| crystal | space group | system | theory | remark | result | experiment |
|---|---|---|---|---|---|---|
| SnGe | R-3m | - | LDA | doubtful | near-Fermi-level density of states (DOS, window half-width ≈ 0.2 eV) 0.063 states/eV per atom | - |
| Pb | - | thin (0001)-oriented layer, thickness ≈ 15 Å, Sn substituted for the outermost Pb | PBEsol | - | near-Fermi-level density of states (DOS, window half-width ≈ 0.2 eV) 0.642 states/eV per atom | - |
| AlWRu | P3m1 | - | PBEsol | - | near-Fermi-level density of states (DOS, window half-width ≈ 0.2 eV) 0.750 states/eV per atom; Fermi velocity averaged over the Fermi surface 3.921 10⁵ m/s | - |
| rock-salt GdN | - | - | PBEsol | - | near-Fermi-level density of states (DOS, window half-width ≈ 0.2 eV) 0.059 states/eV per atom; spin polarization near the Fermi level 72.30 %; largest local magnetic moment (spin contribution) 6.810 μB | GdN (Fm-3m): ordered moment = 7 μB (film, 79.4 nm, for Gd, SQUID saturation magnetisation) |
| (010)-oriented YbBiSb surface | Amm2 | film thickness 6.9 Å | PBE | doubtful | near-Fermi-level density of states (DOS, window half-width ≈ 0.2 eV) 1.251 states/eV per atom | - |
| (001)-oriented PdNiGeSi surface | P2_1 | film thickness 11.1 Å | r2SCAN | - | near-Fermi-level density of states (DOS, window half-width ≈ 0.2 eV) 0.444 states/eV per atom | - |
| HfTiSe2Te2 | Pm | isolated sheet, 2-layer slab | rev-vdW-DF2 | - | near-Fermi-level density of states (DOS, window half-width ≈ 0.2 eV) 0.317 states/eV per atom | - |
| ordered Hf0.5Ti0.5Si2 | F222 | - | r2SCAN | - | near-Fermi-level density of states (DOS, window half-width ≈ 0.2 eV) 0.317 states/eV per atom | - |
| (10-10)-oriented hexagonal ReB2 surface | - | film thickness 10.0 Å | PBEsol | - | near-Fermi-level density of states (DOS, window half-width ≈ 0.2 eV) 0.283 states/eV per atom | - |
| (110)-oriented RuCoAl2 surface | P4/mmm | film thickness 8.2 Å | r2SCAN | - | near-Fermi-level density of states (DOS, window half-width ≈ 0.2 eV) 0.764 states/eV per atom | - |
| 1T-PtSe2 | P-3m1 | isolated sheet, 3-layer slab | LDA | doubtful | near-Fermi-level density of states (DOS, window half-width ≈ 0.2 eV) 0.189 states/eV per atom | - |
| In | - | (111) film, about 9 Å thick, with Ta for the outermost In | revPBE | - | near-Fermi-level density of states (DOS, window half-width ≈ 0.2 eV) 1.309 states/eV per atom | - |
| (11-20)-oriented CoNiAs2 surface | P-3m1 | film thickness 3.6 Å | PBE | - | near-Fermi-level density of states (DOS, window half-width ≈ 0.2 eV) 0.487 states/eV per atom | - |
| Ni2GeSi | P21 | (100) surface, 4.6 Å film | PBEsol | - | near-Fermi-level density of states (DOS, window half-width ≈ 0.2 eV) 0.416 states/eV per atom | - |
| (100)-oriented HfTiN surface | Pmn2_1 | film thickness 6.2 Å | PBEsol | - | near-Fermi-level density of states (DOS, window half-width ≈ 0.2 eV) 0.985 states/eV per atom | - |
| B2CTe | P3m1 | isolated sheet, 2-layer slab | MS2 | - | near-Fermi-level density of states (DOS, window half-width ≈ 0.2 eV) 0.260 states/eV per atom | - |